Simulation summary

- MnAl2O4 spinel: r2SCAN+U hydrostatic pressure coefficient of the energy gap 21.1 meV/GPa, computed hydrostatic deformation potential of the gap (dE_g/dlnV) -4.20 eV, computed direct-gap volume deformation potential a_V -4.20 eV, d(log moment)/d(log volume) 0.04, K 199 GPa; vs measured: bulk modulus = 200 GPa (single crystal, Brillouin scattering)
- cubic Bi1 Ni4 Sc1 (F-43m): r²SCAN imaginary dielectric function ε_2 (interband only) at 3 eV 16, imaginary dielectric function ε_2 (interband only) at 5 eV 9.7
- tetragonal Al1 Nb1 Pd2 (P4/mmm): r²SCAN E_form -0.62 eV per atom
- hexagonal Fe3 Ge1 Nb2 (P63/mmc): r²SCAN average volume per atom 13.9 Å³ per atom
- Cs2RbK3Br6 (C2/m): r2SCAN+rVV10 average volume per atom 39.6 Å³ per atom
- Ba5SnTe6 (C2/m): r2SCAN+SOC valence-band spin splitting Δ_v 0.00 meV, k-linear spin-splitting coefficient of the valence band 0.00 eV Å, SOC-induced conduction-band spin splitting 0.00 meV, spin-splitting coefficient α for conduction electrons 0.00 eV Å
- orthorhombic Cs1 F6 Sn2 Tl1 (Amm2): r2SCAN+rVV10 electron effective mass for density of states calculations 0.91 m0, conduction-band effective DOS at 300 K 2.2e+19 per cm³, E_CB2 − E_CB1 0.68 eV, hole effective mass m_h* 1.4 m0, density-of-states mass m_d* for holes 2.0 m0, effective density of states in the valence band at 300 K 7e+19 per cm³
- tetragonal B4 Ca1 Rh4 (P42/n): r²SCAN N(E_F) 0.38 per eV per atom
- rhombohedral Co1 Rh2 Sc4 Zn1 (R-3m): r²SCAN elastic constant C11 184 GPa, elastic constant C12 84.0 GPa, elastic constant C13 80.6 GPa, elastic constant C33 187 GPa, elastic constant C44 50.9 GPa, elastic constant C14 -1.8 GPa
- hexagonal Sc1 Sn6 V6 (P6/mmm): r²SCAN average Bader charge of Sc 1.48 e, average Bader charge of V 0.53 e, average Bader charge of Sn -0.77 e
- tetragonal Pd1 Pt2 V1 (I4/mmm): r²SCAN CIE L* 84, CIE a* 0.00, color parameter b* -3, C* (CIELAB color) 3
- monoclinic Rb3 Sm2 Tb1 Te6 (C2/m): HSE (remark: 4f levels left out) computed direct band gap 2.53 eV, computed E_g^SOC 1.61 eV, computed direct band gap with SOC 2.42 eV
- BaFeN2 (Cmce): r²SCAN electron effective mass along [100] 1.7 m0, effective mass of electrons along the crystallographic c axis 2.5 m0, conduction-band effective mass along b 5.5 m0
- rhombohedral Cr1 Ni5 O24 P6 (R3): r2SCAN+U electron effective mass for density of states calculations 8.9 m0, conduction-band effective DOS at 300 K 6.7e+20 per cm³, energy difference from the first conduction band to the next with the same spin 0.01 eV, hole effective mass m_h* 38 m0, density-of-states mass m_d* for holes 14 m0, effective density of states in the valence band at 300 K 1.2e+21 per cm³
- orthorhombic Al1 In2 Ir2 Pd1 Zr3 (Amm2): r²SCAN NN Pd–Al separation 2.51 Å, NN Ir–Al separation 2.68 Å, NN Pd–In separation 2.71 Å, NN Zr–Ir separation 2.74 Å
- monoclinic Cs4 K1 O6 Re1 (C2/m): r²SCAN Re NQCC (absolute value) 132 MHz, highest-frequency Re NQR line 38.9 MHz